According to PET-OMAD-S (machine-learned potential), delta1-MoN has a bulk modulus of 327 GPa. In experiments on MoN (δ, hexagonal), the bulk modulus is 345 GPa.
According to LAK, CoIr (space group R-3m) has a magnetic moment of 0.00 μB per atom.
At the r2SCAN meta-GGA level, Hf2N5Ti3 (space group I4/mmm) shows a density of states within about 0.2 eV of the Fermi level of 0.363 states/eV per atom.
According to DFT-LDA, zinc blende AlSb (remark: without LO-TO splitting) has a highest zone-center phonon of 317 cm⁻¹. In the lab, it shows a highest zone-centre phonon of 319 cm⁻¹ (infrared reststrahlen reflectivity).